DFT results

crystal, symmetry, theory, volume [Å³ per atom], expt.
CaMgMo6Se8, P-1, r²SCAN, 21.8, -
HgScAlSiO6, "C2, monoclinic", r²SCAN, 12.1, -
W-Zn compound W7Zn, "C2/m, monoclinic", r²SCAN, 15.7, -
Sr-Ir-Al compound SrIrAl4, "Pmma, orthorhombic", r²SCAN, 19.8, -
AcNiC2, P4/nmm, r²SCAN, 14.5, -
Ti3HgC2, P63/mmc, r²SCAN, 13.2, -
SnSi2N4, "R-3, rhombohedral", HSE, 12.1, -
AuRhS2 (gold rhodium sulfide), "P63/mmc, hexagonal", r2SCAN+rVV10, 18.7, -
BN, "P63/mmc, hexagonal", r²SCAN, 9.4, volume = 9.04 Å³/atom (diffraction)
Tb6ThSe8 (terbium thorium selenide), "C2/m, monoclinic", r²SCAN, 25.7, -
Sc2HfGeSe6, R-3, r²SCAN, 25.4, -
NiCrO4 (nickel chromium oxide), "Cmcm, orthorhombic", r2SCAN+U+rVV10, 11.3, volume = 11.51 Å³/atom (diffraction)
TlSbO3, "R3m, rhombohedral", HSEsol, 14.4, TlSbO3 (P6322): volume = 17.40 Å³/atom (diffraction)
Ca7MnTaW7O32, "P1, triclinic", r2SCAN+U+rVV10, 12.5, -
Na8GdGa6Ge5O24(CH4)(BH4), "P2, monoclinic", r²SCAN, 14.7, -
LiAgZn4Al2O8, "P21/c, monoclinic", r²SCAN, 11.7, -